Computed values

| crystal | space group | system | method | remark | V/N [Å³/atom] | measured |
|---|---|---|---|---|---|---|
| t-HfO2 | - | - | revPBE | - | 11.5 | HfO2 (P21/c): volume = 11.53 Å³/atom (diffraction) |
| TiMo | No. 65 | (001) plane strained biaxially by +1% | PET-OMat-S (machine-learned potential) | - | 16.1 | - |
| Sc2InAl3Mg3O12 | Cm | - | DFT-PBEsol | - | 10.9 | - |
| SnGe3 | No. 156 | - | GFN1-xTB (tight binding) | - | 26.1 | - |
| SiGe | No. 8 | pressurized to 2 GPa | optB88-vdW | - | 22.4 | - |
| La2AlAs3 | No. 187 | pressurized to 0.5 GPa | DFT-PBEsol | - | 25.2 | - |
| Lu2AlAs3 | P-6m2 | - | DFT-PBEsol | - | 21.3 | - |
| CdI2-type MgI2 | P-3m1 | +0.8% biaxial strain in the (0001) plane | r²SCAN+rVV10 | - | 34.7 | unstrained MgI2 (P-3m1): volume = 34.18 Å³/atom (150 K, diffraction) |
| Ta5NbN6 | No. 189 | - | SevenNet-l3i5 (machine-learned potential) | - | 11.6 | - |
| 3C-BaCrO3 | - | - | DFT (r2SCAN) | not the ground state | 12.1 | - |
| GaAlN2 | No. 156 | +2% strain applied along the [11-20] axis | PET-MAD-S 1.6 (machine-learned potential) | - | 11.0 | - |
| Zn4S2SeTe | No. 1 | P1 configuration, 50% heteroatomic pairs | Stillinger-Weber (force field) | - | 22.9 | - |
| HfTiB2 | No. 11 | (001) plane strained biaxially by +0.5% | PET-OMat-S (machine-learned potential) | - | 12.0 | - |
| NbSiC2 | No. 186 | - | rev-vdW-DF2 | - | 12.3 | - |
| CaTi4P6O24 | No. 148 | +1.5% strain applied along the [0001] axis | PET-OMAD-S (machine-learned potential) | - | 13.0 | - |
| GaBNSb | No. 25 | - | vdW-DF-C09 | - | 16.6 | - |
| NbWTi2O8 | P2/m | -2% biaxial strain in the (010) plane | DFT-PBEsol | - | 10.6 | - |
| purple plague (AuAl2) | No. 225 | - | PW91+SOC | - | 18.5 | volume = 18.00 Å³/atom (diffraction) |
| HfGeSi | F222 | - | PET-OMat-S (machine-learned potential) | - | 17.1 | - |
| C14 ScFe2 | No. 194 | - | DFT-PBEsol | - | 13.4 | ScFe2 (Fd-3m): volume = 14.53 Å³/atom (diffraction) |
| alpha-Co | No. 194 | - | DFT-PBEsol | - | 10.3 | volume = 11.07 Å³/atom (diffraction) |
| TaTi3Si4 | No. 47 | -2% strain applied along the [001] axis | DFT-PBEsol | - | 14.5 | - |
| GaAlNAs | No. 160 | - | r²SCAN+rVV10 | - | 16.7 | - |
| löllingite (FeAs2) | - | - | DFT-PBE | - | 15.4 | volume = 15.23 Å³/atom (diffraction) |